First-principles data

Ce2PAs (R-3m)
functional: DFT-PBEsol
net moment: 0.23 μB per atom

orthorhombic CrCTe (Pmn2_1), (100) facet, 6.8 Å thick layer
functional: DFT-PBE
net moment: 0.67 μB per atom

monoclinic VCrP2Se8 (C2)
functional: rVV10
net moment: 0.40 μB per atom

monoclinic CrNbS4 (Cm), 2D slab, 2L
functional: PBE+D3(BJ)
net moment: 0.13 μB per atom

Cu2Sb-type MnAlGe (P4/nmm), (100) facet, 5.8 Å thick layer
functional: rVV10
net moment: 0.71 μB per atom

tetragonal CrAu4 (I4/m)
functional: DFT-PBE
net moment: 0.77 μB per atom

rhombohedral CrSiTe3 (R-3), 2D slab, 2L
functional: PBE+D3(BJ)
net moment: 0.60 μB per atom

tetragonal MnFeNi (I4mm), (110) facet, 5.2 Å thick layer
functional: r2SCAN+rVV10
net moment: 2.54 μB per atom

tetragonal Ni2MnGa (I4/mmm), (100) facet, 7.5 Å thick layer
functional: DFT-PBEsol
net moment: 1.06 μB per atom

Ru3Ga (P63/mmc), (0001) surface, 8.7 Å film
functional: BLYP
net moment: 0.08 μB per atom

L12 Fe3Pd (Pm-3m), (111) facet, 8.6 Å thick layer
functional: DFT-PBE
net moment: 2.20 μB per atom

MgTiAgTl, (110) film, about 10 Å thick, with Ga for the outermost Tl
functional: DFT-PBE
net moment: 0.06 μB per atom

hcp Co (P6_3/mmc), (0001) facet, 5.9 Å thick layer
functional: DFT-PBEsol
net moment: 1.71 μB per atom

hexagonal CoCu (P-6m2)
functional: WC
net moment: 0.77 μB per atom

trigonal MnCoS2 (P-3m1), (10-10) facet, 5.7 Å thick layer
functional: DFT-PBEsol
net moment: 0.34 μB per atom

tetragonal FeO (P4_2/mmc), (101) facet, 7.3 Å thick layer
functional: DFT-PBEsol
remark: not the ground state
net moment: 1.47 μB per atom

monoclinic FeCrSi2 (P2_1), (001) facet, 13.5 Å thick layer
functional: DFT-PBE
net moment: 0.34 μB per atom

monoclinic RuCo5 (C2/m), (100) facet, 6.1 Å thick layer
functional: DFT (r2SCAN)
net moment: 1.67 μB per atom

rhombohedral CoFe (R-3m)
functional: DFT-PBE
net moment: 2.08 μB per atom
observed: Fe0.5Co0.5 (Pm-3m): saturation moment per atom = 2.42 μB (magnetization)

CaBeTiPb2 (P4/nmm), (100) surface, 9.0 Å film
functional: DFT (r2SCAN)
net moment: 0.00 μB per atom

α-MnS (Fm-3m)
functional: DFT-PBE
remark: not the ground state
net moment: 2.27 μB per atom

FeIBr, 2D slab
functional: DFT (LDA)
net moment: 1.33 μB per atom

rhombohedral TiAl3O6 (R3)
functional: LDA (VWN)
net moment: 0.10 μB per atom

orthorhombic Fe3NiSi2 (Amm2)
functional: DFT (r2SCAN)
net moment: 1.06 μB per atom